{"formula": "MgSiPAs", "sg": "Cc, No. 9", "case": "(010) face, 16.5 Å thin film", "xc": "HSE06 hybrid DFT", "calculated bandgap [eV]": 1.67}
{"formula": "Ag2Y2TeS3", "sg": "Cm, No. 8", "xc": "r2SCAN meta-GGA", "electron effective mass [m_0]": 0.39}
{"formula": "Cu9Ca2Sr", "sg": "C2/m, No. 12", "case": "(100) face, 4.2 Å thin film", "xc": "r2SCAN+D3(BJ)", "WF [eV]": 3.19}
{"formula": "MoZr4HfN6", "sg": "P3m1, No. 156", "case": "C(N) (site 4 of 6), sublattice concentration 1/24", "xc": "vdW-DF2", "remark": "doubtful: it includes the strain energy of another functional's geometry", "substitution energy E_sub [eV]": 1.62}
{"formula": "Ba3V2O8", "sg": "R-3m", "case": "Sr substituting for Ba (10-fold site), 16.7% Sr", "xc": "DFT-LDA", "calculated maximum gap around the Fermi energy [eV]": 3.771, "calculated E_gap (HOMO-LUMO) [eV]": 3.771, "expt.": "undoped Ba3V2O8 (R-3m): band gap = 3.8 eV (powder, diffuse reflectance)"}
{"formula": "AlGaAs2", "sg": "P3m1, No. 156", "case": "V(As) (q = 0) (site 2 of 6), 36-atom host supercell", "xc": "DFT (PBEsol)", "remark": "doubtful", "net spin magnetization integrated over the cell [μ_B]": 0.249, "max. atomic spin moment ms [μ_B]": 0.022}
{"formula": "tetragonal InAgSe2", "xc": "r2SCAN meta-GGA", "calculated maximum gap around the Fermi energy [eV]": 0.394, "calculated E_gap (HOMO-LUMO) [eV]": 0.394, "expt.": "band gap = 1.2 eV (chalcopyrite, direct)"}
{"formula": "Al5Pd", "sg": "I4/mcm, No. 140", "case": "Ni(Pd), sublattice concentration 1/8", "xc": "r2SCAN meta-GGA", "substitution energy E_sub [eV]": 0.40}
{"formula": "PdPt2B", "sg": "Cmcm, No. 63", "xc": "DFT-LDA", "near-Fermi-level density of states (DOS, window half-width ≈ 0.2 eV) [states/eV per atom]": 0.473}
{"formula": "SnSc3O", "sg": "P4/mbm, No. 127", "case": "(101) face, 12.7 Å thin film", "xc": "HSE06 hybrid DFT", "near-Fermi-level density of states (DOS, window half-width ≈ 0.2 eV) [states/eV per atom]": 0.541}
{"formula": "SnMn2F6", "sg": "P-31m, No. 162", "xc": "DFT-LDA", "calculated bandgap [eV]": 1.92}
{"formula": "PdCsBr3", "sg": "C2/m, No. 12", "case": "(010) face, 10.7 Å thin film", "xc": "HSE12+SOC", "VBM depth below vacuum [eV]": 7.42}